Task: estimate the MS2 result for cubic Sr(NO₃)₂ (space group No. 205).
Answer: orientation-averaged shear modulus G 13.3 GPa, isotropic modulus of elasticity E 35.3 GPa, isotropic Poisson's ratio 0.331, elastic constant C11 45.8 GPa, elastic constant C12 29.5 GPa and elastic constant C13 29.5 GPa
Measurements on it find a shear modulus of 11.5 GPa (293 K, Hill average of single-crystal elastic constants), a Young's modulus of 30.9 GPa (293 K, Hill average of single-crystal elastic constants), a Poisson's ratio of 0.347 (293 K, Hill average of single-crystal elastic constants), a C11 of 42.55 GPa (cubic, single crystal, 293 K) and a C12 of 29.21 GPa (cubic, single crystal, 293 K).

Q: What does rev-vdW-DF2 give for tetragonal ZrGeO₄ (space group No. 88)?
A: The orientation-averaged shear modulus G is 90.6 GPa, the isotropic modulus of elasticity E is 238 GPa, the isotropic Poisson's ratio is 0.315, the elastic constant C11 is 394 GPa, the elastic constant C12 is 168 GPa and the elastic constant C13 is 131 GPa.

Task: estimate the SCAN result for rutile-type ZnF₂.
Answer: orientation-averaged shear modulus G 43.0 GPa, isotropic modulus of elasticity E 116 GPa, isotropic Poisson's ratio 0.345, elastic constant C11 144 GPa, elastic constant C12 106 GPa and elastic constant C13 103 GPa
In experiments on it, the shear modulus is 39.37 GPa (rutile, 296 K, Hill average from single-crystal elastic constants, ultrasonic pulse), the Poisson's ratio is 0.334 (rutile, 296 K, Hill average from single-crystal elastic constants, ultrasonic pulse), the C11 is 125.5 GPa, the C12 is 91.8 GPa and the C13 is 83 GPa.

Q: What does revPBE+D3 give for orthorhombic NaMnF₃ (space group No. 62)?
A: The orientation-averaged shear modulus G is 25.4 GPa, the isotropic modulus of elasticity E is 66.5 GPa, the isotropic Poisson's ratio is 0.308, the elastic constant C11 is 106 GPa, the elastic constant C12 is 39.0 GPa and the elastic constant C13 is 46.3 GPa.